Calculated properties

GGA-PBEsol run on UGa3 (space group Pm-3m, No. 221) finished: net magnetic moment μ = 0.00 Bohr magnetons per atom
r²SCAN run on Ba2CuAg3O4 (space group C2/m), -1.2% biaxial strain in the (001) plane finished: maximum distance from Ba to its first-shell neighbors = 2.930 angstrom, strain perpendicular to the (001) plane = 1.345 %
HSE run on Rh4NiMn5 (space group P3m1) (remark: doubtful: it includes the strain energy of another functional's geometry) finished: formation energy = -0.08 eV atom⁻¹
HSE run on CdP2 (space group Pna21), at 3 GPa finished: average electron effective mass = 0.47 m_0
r²SCAN run on Hf6GaAl (space group P-6m2, No. 187) finished: mean density of states in a window of roughly ±0.2 eV centred on EF = 0.720 states/eV per atom
PET-OMAD-S (machine-learned potential) run on MgAg2GeTe4 (space group Ama2, No. 40) finished: GH = 13.92 GPa, Young's modulus E in the Hill approximation = 37.65 GPa, highest Gamma-point phonon wavenumber of the calculated cell = 256.8 cm⁻¹, ΔE vs. I-42m order = -1.527 meV per atom, νH = 0.352, polycrystalline longitudinal elastic wave velocity vl = 3.338 km s⁻¹
LDA run on WTi5ZrN7 (space group R3m) finished: mean density of states in a window of roughly ±0.4 eV centred on EF = 0.419 states/eV per atom
SCAN+rVV10 run on NTe (space group Cmcm), started as P21/c finished: formation energy = 0.82 eV atom⁻¹
GGA-PBEsol run on Ta3NbO10 (space group Cm, No. 8), -0.8% (001) biaxial strain (remark: doubtful) finished: hole effective mass (harmonic mean over directions) = 2.120 m_0
GGA-PBEsol run on AlB2-type CrB2 (space group P6/mmm, No. 191) finished: mean density of states in a window of roughly ±0.2 eV centred on EF = 0.863 states/eV per atom, mean Fermi velocity ⟨vF⟩ = 2.755 10⁵ m/s, spin polarization around the Fermi energy = 53.20 %, GH = 147.5 GPa, Young's modulus E in the Hill approximation = 374.6 GPa, stiffness matrix element C11 = 594.4 GPa [lab value: shear modulus = 175 GPa (single crystal, 300 K, rectangular parallelepiped resonance), Young's modulus = 540 GPa, C11 = 583.7 GPa (single crystal, 300 K, rectangular parallelepiped resonance)]
rev-vdW-DF2 run on Pb2Bi2S5 (space group P-3m1, No. 164), P-3m1 chemical order, 0% hetero-pairs finished: V/N = 25.7 A^3/atom
HSE run on CoCu2Al3 (space group P-3m1, No. 164), constrained to the PtCu2Al3 lattice finished: calculated E_gap = 0.00 eV
rev-vdW-DF2 run on HfAuCu4 (space group F-43m, No. 216) finished: mean density of states in a window of roughly ±0.2 eV centred on EF = 0.510 states/eV per atom
r²SCAN run on SrCd2Sb2 (space group P-3m1, No. 164), constrained to the SrCd2As2 lattice finished: compression modulus = 86 GPa
rev-vdW-DF2 run on In3GaTe2Se2 (space group R3m, No. 160), +2.4% biaxial strain parallel to (0001), zero out-of-plane strain finished: E_strained − E_unstrained = 7.903 meV per atom, mean in-plane stress (negative in compression) = 1.629 GPa
HSE run on CuFeBr2I2 (space group P1, No. 1), -2% (010) biaxial strain finished: a = 6.184 angstrom, lattice constant b = 6.393 angstrom, c = 6.811 angstrom, density = 4.112 g cm⁻³, average nearest-neighbor distance ⟨dNN⟩ = 2.446 angstrom, shortest Br–neighbor distance in the first coordination shell = 2.357 angstrom
GGA-PBEsol run on Ta2GaC MAX phase, +1% (0001) biaxial strain finished: mean density of states in a window of roughly ±0.2 eV centred on EF = 0.393 states/eV per atom, E_strained − E_unstrained = 2.435 meV per atom, mean in-plane stress (negative in compression) = 2.831 GPa
optB88-vdW run on Ca2MoAgO6 (space group C2/m, No. 12) finished: mean density of states in a window of roughly ±0.2 eV centred on EF = 0.393 states/eV per atom
evGW0@r2SCAN run on Ge3Cl8 (space group F-43c), at 2 GPa finished: calculated minimum vertical band gap = 6.647 eV
HSE12 run on Rb2KCu3Bi2 (space group R-3m, No. 166), constrained to the Rb2KCu3Sb2 lattice finished: strong-absorption onset (α = 10 μm⁻¹) = 2.376 eV, reflectance at 589 nm = 30.92 %, RI at 589 nm = 3.505, extinction coefficient κ (λ = 589 nm) = 0.026, RI at 193 nm = 1.097, extinction coefficient κ (λ = 193 nm) = 1.612
r²SCAN run on Hf2Zn3Al3 (space group Pmmm, No. 47) finished: V/N = 16.2 A^3/atom
vdW-DF3-opt2 run on C4H6I2N2Zn (space group Cmcm), at 4 GPa finished: V/N = 13.4 A^3/atom [lab value: C4H6I2N2Zn (Cmcm) at ambient pressure: volume = 17.37 Å³/atom (220 K, diffraction)]
r²SCAN run on SrCuTeO6 (space group P-31c, No. 163), +2.4% (0001) biaxial strain finished: a = 5.224 angstrom, c = 10.58 angstrom, density = 4.978 g cm⁻³, average nearest-neighbor distance ⟨dNN⟩ = 2.004 angstrom, shortest Te–neighbor distance in the first coordination shell = 1.931 angstrom, maximum distance from Te to its first-shell neighbors = 1.931 angstrom
GGA-PBEsol run on CdZn3O4 (space group R-3m) finished: V/N = 10.5 A^3/atom
HSE run on Pb3CdSe4 (space group P4/mmm, No. 123), -1% (100) biaxial strain finished: calculated E_gap = 0.38 eV
MACE-MPA-0 (machine-learned potential) run on PtAg5 (space group P-62m, No. 189) finished: V/N = 17.5 A^3/atom
GGA-PBEsol run on LaTi2B2 (space group I4/mmm) finished: V/N = 16.1 A^3/atom
AM05 run on Rh2Al3 (space group P-3m1) finished: mean density of states in a window of roughly ±0.2 eV centred on EF = 0.571 states/eV per atom
HSE run on ZrHg2Sb (space group I-4m2, No. 119), -1.6% (001) biaxial strain finished: mean density of states in a window of roughly ±0.2 eV centred on EF = 0.350 states/eV per atom, mean Fermi velocity ⟨vF⟩ = 6.127 10⁵ m/s, E_strained − E_unstrained = 6.532 meV per atom, mean in-plane stress (negative in compression) = -2.741 GPa
PBEsol+DMFT run on HgCoC4N4Se4 (space group I-4, No. 82), +0.8% (001) biaxial strain finished: largest long-lived d-shell local moment in the paramagnetic state = 2.786 μB, maximum instantaneous local moment of a d shell = 2.838 μB
r²SCAN run on In5P3As2 (space group C2, No. 5) finished: calculated minimum vertical band gap = 0.644 eV [lab value: In5P3As2 (alloy, F-43m): band gap = 0.93 eV (film, 4 K, photoluminescence)]
MACE-MPA-0 (machine-learned potential) run on MgCu5S5Se (space group P3m1, No. 156), -1.5% (0001) biaxial strain finished: V/N = 19.0 A^3/atom